Simulation summary

Ba₂FeUO₆ in Fm3̄m was studied in r²SCAN, where its formation energy per atom equals -3.0 eV per atom.
α-copper(II) orthovanadate was studied in r²SCAN+rVV10, where its formation energy per atom equals -1.7 eV per atom.
Within r²SCAN, Cs₂TiS₃ in Cmcm is found to have a formation energy per atom of -1.6 eV per atom.
Ra₂HCl₂F in P4/nmm was studied in r²SCAN, where its formation energy per atom equals -2.7 eV per atom.
tetragonal SrSnO3 in I4/mcm was studied in r²SCAN, where its formation energy per atom equals -2.5 eV per atom.
Within r²SCAN+U, Ba3Mn2RuO9 in R3m is found to have a formation energy per atom of -2.4 eV per atom.
La₂C₂F in C2/m was studied in r²SCAN+rVV10, where its formation energy per atom equals -1.5 eV per atom.
Ag₂HgGeSe₃S in Cm was studied in r²SCAN+rVV10, where its formation energy per atom equals -0.2 eV per atom.
Within r²SCAN, Ca₄N₂BrF in R3̄m is found to have a formation energy per atom of -1.9 eV per atom.
Within r²SCAN, CrIrO₄ in Cmmm is found to have a formation energy per atom of -1.6 eV per atom.
Within GGA-PBEsol, MAX-phase V₂GaN is found to have a formation energy per atom of -0.9 eV per atom.
Within r²SCAN+rVV10, Mg2Sn2As3P in C2 is found to have a formation energy per atom of -0.4 eV per atom.
Y₃Ag₂ in P4/mbm (spin polarization neglected) was studied in r²SCAN, where its formation energy per atom equals -0.2 eV per atom.
Within r²SCAN, Na₅Hf₂F₁₃ in C2/m is found to have a formation energy per atom of -3.6 eV per atom.
Within r²SCAN, TlCu3S2 in C2/m is found to have a formation energy per atom of -0.3 eV per atom. Measurements on it find a formation enthalpy of -159 kJ/mol (298 K, EMF).
LaNb2Os2 in I4/mmm was studied in GGA-PBEsol, where its formation energy per atom equals -0.1 eV per atom.